Calculated properties

Stillinger-Weber (force field) gives 8H-zinc monosulfide (P6$_{3}$mc, hexagonal) (-3.6% biaxial strain in the (10-10) plane) an energy relative to the unstrained cell of 21.96 meV/atom and a mean in-plane stress, positive in tension of -5.840 GPa.

PET-MAD-S 1.6 (machine-learned potential) gives tetragonal WCaS$_{4}$ (I4$_{1}$/a, tetragonal) a lowest optical phonon at the zone centre (negative if imaginary) of 66.44 cm⁻¹.

GGA-PBEsol predicts that orthorhombic caesium lead bromide (-1.6% uniaxial strain along [010]) has a volume of 36.5 Å³/atom. In experiments on unstrained CsPbBr3 (Pnma), the volume is 39.83 Å³/atom (diffraction).

HSE06 predicts that Ba3MgO (Pm-3m) (+2% biaxial strain in the (001) plane) (remark: without LO-TO splitting) has a highest zone-center phonon of 160 cm-1.

r²SCAN+D3(BJ)-ATM predicts that monoclinic Li$_{3}$H$_{3}$I$_{2}$ClBr$_{3}$ (Cm, monoclinic) (+0.5% biaxial strain in the (001) plane) has a calculated smallest direct gap of 4.531 eV.

HSE06 predicts that tetragonal ZnAuCuGeS$_{4}$ (I$\bar{4}$, tetragonal) has a formation energy of -0.44 eV/atom.

GGA-PBEsol predicts that tetragonal HfAsP (P4/nmm, tetragonal) has a formation energy of -0.92 eV/atom.

AM05 predicts that AlB3As4 (R3m) (at 10 GPa) has a volume of 14.5 Å³/atom.

r²SCAN predicts that MoWIrNi (Fmmm) has a formation energy of -0.12 eV/atom.

r²SCAN predicts that monoclinic InSeS (P2$_{1}$/c, monoclinic) has a volume of 26.6 Å³/atom.

PET-OMAD-S+D3(BJ) (machine-learned potential) gives kesterite copper zinc tin selenide (remark: without LO-TO splitting) a highest zone-center phonon of 232 cm-1. In the lab, it shows a highest zone-centre phonon of 236 cm⁻¹ (powder, Raman).

r²SCAN predicts that rhombohedral AgRbBr$_{2}$ (R$\bar{3}$m, rhombohedral) (on the lattice of RbKBr2) has a lowest optical phonon at the zone centre (negative if imaginary) of -39.39 cm⁻¹, a mean electronic relative permittivity of 3.028 and a long-wavelength refractive index (mean over directions) of 1.740.

r²SCAN+D3(BJ) predicts that Ba2SiS4 (Ama2) (remark: without LO-TO splitting) has a highest zone-center phonon of 526 cm-1.

MACE-MPA-0 (machine-learned potential) gives tetragonal ordered CdSn$_{0.5}$Si$_{0.5}$Sb$_{2}$ (I$\bar{4}$2m, tetragonal) a formation energy of 0.01 eV/atom.

r²SCAN predicts that monoclinic CdRbClBr$_{2}$ (P2$_{1}$/m, monoclinic) (-1.5% biaxial strain in the (001) plane) has a lattice constant a of 8.542 Å, a lattice constant b of 4.201 Å, a lattice constant c of 9.095 Å, a density of 4.062 g/cm³, a mean distance to the nearest neighbour of 2.765 Å and a shortest distance from Br to its first shell of neighbours of 2.780 Å.

HSE06 predicts that orthorhombic PdNb$_{5}$ (Cmmm, orthorhombic) (+2% biaxial strain in the (010) plane) has a density of states within about 0.2 eV of the Fermi level of 0.679 states/eV per atom, an energy relative to the unstrained cell of 10.79 meV/atom and a mean in-plane stress, positive in tension of 4.797 GPa.

r²SCAN gives trigonal WZrTa$_{2}$C$_{2}$ (P3m1, trigonal) a formation energy of -0.56 eV/atom.

vdW-DF-cx predicts that rhombohedral BiCa$_{2}$I (R$\bar{3}$m, rhombohedral) has a calculated smallest direct gap of 1.435 eV.

LDA predicts that LaHg3Al (I4mm) (-0.5% biaxial strain in the (001) plane) has a volume of 22.8 Å³/atom.

PET-OMat-S+D3(BJ) (machine-learned potential) gives wurtzite ZnO (P63mc) (+4.5% shear strain between [0001] and [11-20]) a mean lattice thermal conductivity at 300 K of 42.70 W/(m K), a lattice thermal conductivity across the c axis at 300 K of 41.03 W/(m K), a lattice thermal conductivity along the c axis at 300 K of 46.03 W/(m K) and a mean lattice thermal conductivity at 300 K with a single isotope of each element of 47.37 W/(m K). Experiment gives unstrained ZnO (P63mc) a thermal conductivity of 42 W/(m K) (in the basal plane, 295 K, time-domain thermoreflectance) and a thermal conductivity of 54 W/(m K) (single crystal, along c, 300 K). Experiment gives unstrained ZnO (wurtzite, P63mc) a thermal conductivity of 60 W/(m K) (300 K).

MACE-MPA-0 (machine-learned potential) predicts that orthorhombic HgAg$_{2}$SiTe$_{4}$ (Pmn2$_{1}$, orthorhombic) has a bulk modulus of 34 GPa.

sX-LDA gives cubic AuMoTa$_{2}$ (Fm$\bar{3}$m, cubic) a calculated band gap of 0.00 eV.

SevenNet-0 (machine-learned potential) predicts that monoclinic ordered Sr$_{0.75}$Ca$_{0.25}$O$_{2}$ (P2, monoclinic) has a shear modulus (Hill average) of 32.19 GPa, a Young's modulus (Hill average) of 85.25 GPa, a highest zone-centre vibration of the computed cell of 867.1 cm⁻¹, an energy of mixing from SrO2 and CaO2 in the C2/c structure of 7.497 meV/atom, a Poisson's ratio (Hill average) of 0.324 and a longitudinal speed of sound in a polycrystal of 5.537 km/s.

GGA-PBEsol gives tetragonal ordered Mg$_{0.5}$Cd$_{0.5}$Se (P$\bar{4}$m2, tetragonal) (+1.5% biaxial strain in the (100) plane, other dimensions held) a calculated band gap of 1.20 eV.

HSE06 predicts that hexagonal Zn$_{3}$PtY$_{3}$Si$_{2}$ (P$\bar{6}$2m, hexagonal) has a density of states within about 0.2 eV of the Fermi level of 0.317 states/eV per atom.

HSE06 predicts that triclinic ordered Cs$_{0.75}$Rb$_{0.25}$AsH (P1, triclinic) (at 3 GPa) has a calculated smallest direct gap of 1.129 eV.

GGA-PBEsol predicts that MnGaGe (P4/nmm) (-2.4% uniaxial strain along [100]) has a density of states within about 0.2 eV of the Fermi level of 0.569 states/eV per atom, a spin polarisation near the Fermi level of -50.39 %, a largest spin moment on one atom of 1.770 μB and a uniaxial stress, positive in tension of -2.237 GPa. When unstrained MnGaGe (Cu2Sb type, P4/nmm) is measured, the ordered moment is 1.66 μB (for Mn, M(I) site).

SevenNet-l3i5 (machine-learned potential) gives hexagonal WZnN$_{2}$ (P6$_{3}$/mmc, hexagonal) a lowest optical phonon at the zone centre (negative if imaginary) of -29.81 cm⁻¹.

GGA-PBEsol predicts that tetragonal CuNiZr$_{4}$ (I422, tetragonal) has a density of states within about 0.2 eV of the Fermi level of 1.040 states/eV per atom.

r²SCAN gives orthorhombic Rh$_{2}$Re (Cmcm, orthorhombic) a lowest optical phonon at the zone centre (negative if imaginary) of 101.0 cm⁻¹.

r²SCAN gives tetragonal ordered Ba$_{0.5}$Sr$_{0.5}$In$_{0.25}$Ga$_{0.75}$Al (I4mm, tetragonal) (+4.5% shear strain between [110] and [001]) a lowest optical phonon at the zone centre (negative if imaginary) of 65.02 cm⁻¹.

GGA-PBEsol predicts that cubic SnZnRhIr (F$\bar{4}$3m, cubic) has a volume of 15.0 Å³/atom.